Within DFT (PBEsol), MgSc2Se4 [I-42m, No. 121] is found to have a second-order elastic constant C13 of 19.32 GPa, a second-order elastic constant C33 of 29.57 GPa, a second-order elastic constant C44 of 10.91 GPa and a Poisson's ratio (Hill) of 0.357.

GaAl2BP4 [R3m] was studied in DFT (PBEsol), where its mean atomic volume equals 18.1 Å³ per atom.

Within r²SCAN+D4, Ga3AlNSb3 [Pm, No. 6] is found to have an E_form of -0.10 eV/atom.

ZrNbAl4 [F-43m] (+1% biaxial strain in the (001) plane) was studied in r²SCAN+rVV10, where its DOS near E_F (about ±0.2 eV) equals 0.367 states/eV per atom, its E_strain equals 3.209 meV per atom and its average in-plane stress (tensile positive) equals 3.047 GPa.

Within rSCAN, TiP-type ZrAs [P63/mmc] (+5.4% shear strain between [11-20] and [0001]) is found to have a DOS near E_F (about ±0.2 eV) of 0.321 states/eV per atom, an E_strain of 21.33 meV per atom and a shear stress of 6.170 GPa.

HfIn2 [P4/mmm, No. 123] was studied in hybrid DFT (HSE06), where its E_form equals -0.12 eV/atom.

Sb4AlNAs4 [I-4] (+1% uniaxial strain along [110], other dimensions held) was studied in hybrid DFT (HSE06) (remark: doubtful), where its computed bandgap equals 0.33 eV.

Within PET-MAD-S 1.6 (machine-learned potential), TiNbCAs [P63mc, No. 186] is found to have a wavenumber of the lowest-lying optical phonon at the Brillouin zone centre (negative if imaginary) of 108.2 cm^-1.

Within HISS, ZnCdGa4O8 [C2/m, No. 12] is found to have a polycrystalline shear wave velocity of 3.677 km s⁻¹ and an elastic Debye temperature θ_D of 557.5 K.

Within SevenNet-0 (machine-learned potential), AuCuAl2Se4 [I-4, No. 82] (strained +2.25% in shear between [100] and [001]) (remark: without LO-TO splitting) is found to have a maximum zone-center phonon frequency (no LO-TO splitting) of 334 cm^-1.

Ga4AlInN2As4 [P1, No. 1] was studied in AM05 (remark: doubtful: it includes the strain energy of another functional's geometry), where its ΔH_mix relative to Ga2AlNAs2 (Cm) and Ga2InNAs2 (Cm) equals 5.332 meV per atom.

ordered Sn0.5Ge0.25Si0.25 [C2, No. 5] (+2.4% strain along [100], no Poisson relaxation) was studied in PET-OMat-S (machine-learned potential), where its wavenumber of the lowest-lying optical phonon at the Brillouin zone centre (negative if imaginary) equals 56.27 cm^-1.

Within DFT (PBEsol), scheelite-type CaMoO4 [I41/a] (+2% biaxial strain in the (110) plane) (remark: without LO-TO splitting) is found to have a maximum zone-center phonon frequency (no LO-TO splitting) of 876 cm^-1. Measurements on unstrained CaMoO4 (I41/a) find a highest zone-centre phonon of 877 cm⁻¹ (Raman spectroscopy).

Within PBEsol+SOC, CuFeSb [P4/nmm, No. 129] is found to have a magnetic moment per atom of 0.78 μ_B/atom. In experiments on it, the saturation moment per atom is 0.5667 μB (polycrystal, 2 K, SQUID magnetometry).

Nb3Mo2Ru [P4/mmm, No. 123] was studied in DFT (LDA), where its DOS near E_F (about ±0.2 eV) equals 0.738 states/eV per atom.

Within DFT (PBEsol), SrGaB2O6 [R-3, No. 148] is found to have a DOS near E_F (about ±0.2 eV) of 0.704 states/eV per atom.